Formula, Symmetry, measured, Method, Computed band gap [eV]
ordered AlSb0.5P0.5, I-42d, -, hybrid DFT (HSE06), 1.8
VMo12Si23, P1, -, hybrid DFT (HSE06), 0.0
ordered Mg0.25Zn0.75O, Pm-3m, "Mg0.25Zn0.75O (alloy, P63mc): band gap 3.83 eV (film, optical absorption)", DD-RSH-CAM with spin-orbit coupling, 4.4
Ca2Au6Sn, P-3m1, -, DFT (r2SCAN), 0.0